Computed values

| Compound | Space group | Case | Method | Remark | Result | measured |
|---|---|---|---|---|---|---|
| TaPt | Pmma, no. 51 | [001] axis strained uniaxially by +2% | r2SCAN | - | cell parameter a 4.614 angstrom; lattice parameter b 2.778 angstrom; c-axis length 5.100 angstrom; ρ_calc 19.11 g/cm³; mean nearest-neighbour distance 2.778 angstrom; shortest Ta–X distance (X in the first shell) 2.778 angstrom | - |
| W3MoS3Se5 | P3m1 | at 1.5 GPa | r²SCAN+D3(BJ) | - | cell parameter a 3.233 angstrom; c-axis length 25.11 angstrom; ρ_calc 8.320 g/cm³; mean nearest-neighbour distance 2.462 angstrom; shortest W–X distance (X in the first shell) 2.409 angstrom; maximum first-shell W–neighbour separation r_max 2.520 angstrom | - |
| chalcopyrite LiInTe2 | I-42d | - | r2SCAN | - | cell parameter a 6.492 angstrom; c-axis length 12.67 angstrom; ρ_calc 4.688 g/cm³; mean nearest-neighbour distance 2.779 angstrom; shortest In–X distance (X in the first shell) 2.808 angstrom; maximum first-shell In–neighbour separation r_max 2.808 angstrom | a = 6.418, c = 12.498 Å (chalcopyrite), density = 4.87 g/cm³ (tetragonal) |
| tetragonal potassium azide | I4/mcm, no. 140 | - | r2SCAN | - | cell parameter a 6.100 angstrom; c-axis length 7.016 angstrom; ρ_calc 2.064 g/cm³; mean nearest-neighbour distance 1.619 angstrom | a = 6.091, c = 7.056 Å (body-centred tetragonal), density = 2.04 g/cm³ (293 K) |
| RbAuSeTe2 | C2/c, no. 15 | - | r2SCAN | - | cell parameter a 6.918 angstrom; lattice parameter b 12.74 angstrom; c-axis length 8.317 angstrom; ρ_calc 5.726 g/cm³; mean nearest-neighbour distance 2.778 angstrom; interaxial angle β in the conventional cell 102.7 deg | - |
| Na3TeF | Pm-3m, no. 221 | [111] axis strained uniaxially by +2.4% | r2SCAN | - | cell parameter a 4.690 angstrom; ρ_calc 3.471 g/cm³; mean nearest-neighbour distance 2.533 angstrom; shortest F–X distance (X in the first shell) 2.345 angstrom; maximum first-shell F–neighbour separation r_max 2.345 angstrom; average transverse strain -0.485 % | unstrained Na3TeF (Pm-3m): a = 4.703 Å (powder, X-ray diffraction) |
| GeSi2 | I4_1/amd, no. 141 | biaxially strained by +2.4% in the (001) plane | r2SCAN | - | cell parameter a 3.990 angstrom; c-axis length 16.22 angstrom; ρ_calc 3.313 g/cm³; mean nearest-neighbour distance 2.398 angstrom; shortest Si–X distance (X in the first shell) 2.386 angstrom; maximum first-shell Si–neighbour separation r_max 2.422 angstrom | - |
| FePdAl2 | P4/mmm, no. 123 | - | r2SCAN | - | cell parameter a 2.937 angstrom; c-axis length 5.893 angstrom; ρ_calc 7.065 g/cm³; mean nearest-neighbour distance 2.503 angstrom | - |
| BiSAt | P21/m | - | r²SCAN+D3(BJ) | - | cell parameter a 7.088 angstrom; lattice parameter b 4.202 angstrom; c-axis length 7.381 angstrom; ρ_calc 6.851 g/cm³; mean nearest-neighbour distance 2.877 angstrom; interaxial angle β in the conventional cell 95.89 deg | - |
| Sn2PtS3Se3 | P3m1, no. 156 | - | r²SCAN+D3(BJ) | - | cell parameter a 3.702 angstrom; c-axis length 17.44 angstrom; ρ_calc 6.142 g/cm³; mean nearest-neighbour distance 2.562 angstrom | - |
| carborundum | P-6m2, no. 187 | external pressure of 4 GPa | r²SCAN+rVV10 | - | cell parameter a 3.065 angstrom; c-axis length 6.242 angstrom; ρ_calc 2.623 g/cm³; mean nearest-neighbour distance 1.769 angstrom; shortest Si–X distance (X in the first shell) 1.769 angstrom; maximum first-shell Si–neighbour separation r_max 1.769 angstrom | SiC (α (hexagonal), P63mc) at ambient pressure: density = 3.21 g/cm³ |
| VW3 | Fm-3m, no. 225 | - | r2SCAN | - | cell parameter a 6.244 angstrom; ρ_calc 16.43 g/cm³; mean nearest-neighbour distance 2.704 angstrom; shortest interatomic distance involving W 2.704 angstrom | - |
| Ca2NH | R-3m | - | r2SCAN | - | cell parameter a 3.557 angstrom; c-axis length 17.48 angstrom; ρ_calc 2.476 g/cm³; mean nearest-neighbour distance 2.462 angstrom | - |
| AlB4N5 | I-4 | at 4 GPa | r2SCAN | - | cell parameter a 5.922 angstrom; c-axis length 3.779 angstrom; ρ_calc 3.515 g/cm³; mean nearest-neighbour distance 1.591 angstrom; shortest N–X distance (X in the first shell) 1.561 angstrom; maximum first-shell N–neighbour separation r_max 1.614 angstrom | - |
| dilithium peroxide | P4_2/mnm, no. 136 | - | r2SCAN | - | cell parameter a 4.728 angstrom; c-axis length 3.437 angstrom; ρ_calc 1.983 g/cm³; mean nearest-neighbour distance 1.708 angstrom; shortest O–X distance (X in the first shell) 1.510 angstrom; maximum first-shell O–neighbour separation r_max 1.510 angstrom | LiO (P63/mmc): density = 2.26 g/cm³ |
| trilithium tantalate | C2/m, no. 12 | biaxially strained by -2% in the (001) plane | r2SCAN | - | cell parameter a 9.625 angstrom; lattice parameter b 2.980 angstrom; c-axis length 5.143 angstrom; ρ_calc 6.105 g/cm³; mean nearest-neighbour distance 1.987 angstrom; shortest O–X distance (X in the first shell) 1.941 angstrom | - |
| Sn5GeSi4C2 | Cm | +1% biaxial strain in the (001) plane | r2SCAN | - | cell parameter a 6.940 angstrom; lattice parameter b 11.88 angstrom; c-axis length 6.851 angstrom; ρ_calc 5.017 g/cm³; mean nearest-neighbour distance 2.184 angstrom; shortest Ge–X distance (X in the first shell) 2.138 angstrom | - |
| tetragonal YNbO4 | I41/a | +1.6% biaxial strain in the (001) plane | r2SCAN | - | cell parameter a 5.281 angstrom; c-axis length 10.87 angstrom; ρ_calc 5.383 g/cm³; mean nearest-neighbour distance 1.961 angstrom; shortest Y–X distance (X in the first shell) 2.372 angstrom; maximum first-shell Y–neighbour separation r_max 2.383 angstrom | unstrained YNbO4 (fergusonite, tetragonal, I41/a): density = 5.7 g/cm³ (natural mineral); unstrained YNbO4 (scheelite type, I41/a): a = 5.186, c = 11.075 Å |
| W4SeTe7 | Cm, no. 8 | [001] axis strained uniaxially by +1.6% | r²SCAN+rVV10 | - | cell parameter a 28.84 angstrom; lattice parameter b 3.498 angstrom; c-axis length 6.171 angstrom; ρ_calc 9.325 g/cm³; mean nearest-neighbour distance 2.679 angstrom; shortest Te–X distance (X in the first shell) 2.716 angstrom | - |
| MgInGa4O8 | F-43m, no. 216 | - | r2SCAN | - | cell parameter a 8.547 angstrom; ρ_calc 5.808 g/cm³; mean nearest-neighbour distance 2.025 angstrom | - |
| TeSe3O8 | Ama2 | -2% uniaxial strain along [010] | r²SCAN+D3(BJ) | - | cell parameter a 5.137 angstrom; lattice parameter b 11.64 angstrom; c-axis length 11.94 angstrom; ρ_calc 4.580 g/cm³; mean nearest-neighbour distance 1.718 angstrom; shortest Se–X distance (X in the first shell) 1.637 angstrom | - |
| MgZnO2 | R3m, no. 160 | biaxially strained by -0.5% in the (0001) plane | PBEsol | - | cell parameter a 3.212 angstrom; c-axis length 31.61 angstrom; ρ_calc 4.291 g/cm³; mean nearest-neighbour distance 1.967 angstrom; shortest Zn–X distance (X in the first shell) 1.967 angstrom; maximum first-shell Zn–neighbour separation r_max 1.976 angstrom | - |
| trigonal Se | P3121 | +2% uniaxial strain along [0001] | r²SCAN+D3(BJ) | - | cell parameter a 4.265 angstrom; c-axis length 5.121 angstrom; ρ_calc 4.876 g/cm³; mean nearest-neighbour distance 2.393 angstrom; shortest Se–X distance (X in the first shell) 2.393 angstrom; maximum first-shell Se–neighbour separation r_max 2.393 angstrom | unstrained Se (grey, P3121): density = 4810 kg/m³; unstrained Se (γ, P3121): a = 4.36, c = 4.96 Å |
| Mg2Cd3Se5 | Cm, no. 8 | - | PBEsol | - | cell parameter a 14.13 angstrom; lattice parameter b 4.270 angstrom; c-axis length 10.41 angstrom; ρ_calc 4.748 g/cm³; mean nearest-neighbour distance 2.595 angstrom; interaxial angle β in the conventional cell 119.7 deg | - |
| TiSnS4 | P-3m1, no. 164 | biaxially strained by +1.5% in the (0001) plane | r²SCAN+D3(BJ) | - | cell parameter a 3.597 angstrom; c-axis length 11.52 angstrom; ρ_calc 3.792 g/cm³; mean nearest-neighbour distance 2.508 angstrom; shortest S–X distance (X in the first shell) 2.464 angstrom; maximum first-shell S–neighbour separation r_max 2.552 angstrom | - |
| BaRh3B2 | P6/mmm | - | r2SCAN | - | cell parameter a 5.741 angstrom; c-axis length 2.960 angstrom; ρ_calc 9.192 g/cm³; mean nearest-neighbour distance 2.345 angstrom | - |
| Hf2GaBi3 | P-4m2 | -4.5% biaxial strain in the (001) plane | r2SCAN | - | cell parameter a 3.865 angstrom; c-axis length 9.089 angstrom; ρ_calc 12.89 g/cm³; mean nearest-neighbour distance 2.898 angstrom; shortest Ga–X distance (X in the first shell) 2.733 angstrom; maximum first-shell Ga–neighbour separation r_max 3.013 angstrom | - |
| Sr4Se2BrCl3 | Cm, no. 8 | - | r2SCAN | - | cell parameter a 19.41 angstrom; lattice parameter b 4.523 angstrom; c-axis length 7.838 angstrom; ρ_calc 3.664 g/cm³; mean nearest-neighbour distance 2.963 angstrom; interaxial angle β in the conventional cell 113.8 deg | - |
| Hf2SnS2Se4 | P3m1, no. 156 | - | r²SCAN+D3(BJ) | - | cell parameter a 3.728 angstrom; c-axis length 18.34 angstrom; ρ_calc 6.438 g/cm³; mean nearest-neighbour distance 2.625 angstrom | - |
| Ta2NbMo3 | P4/mmm, no. 123 | - | r2SCAN | - | cell parameter a 3.216 angstrom; c-axis length 9.650 angstrom; ρ_calc 12.36 g/cm³; mean nearest-neighbour distance 2.784 angstrom | - |
| Pb5SSe3Te | I4mm, no. 107 | [001] axis strained uniaxially by -1.5% | HSE06 | - | cell parameter a 4.398 angstrom; c-axis length 30.95 angstrom; ρ_calc 7.948 g/cm³; mean nearest-neighbour distance 2.969 angstrom; shortest Te–X distance (X in the first shell) 3.125 angstrom; maximum first-shell Te–neighbour separation r_max 3.279 angstrom | - |
| SrO2 | Cmcm | +1% biaxial strain in the (001) plane | r2SCAN | doubtful: two programs disagree under PBEsol | cell parameter a 5.229 angstrom; lattice parameter b 8.320 angstrom | - |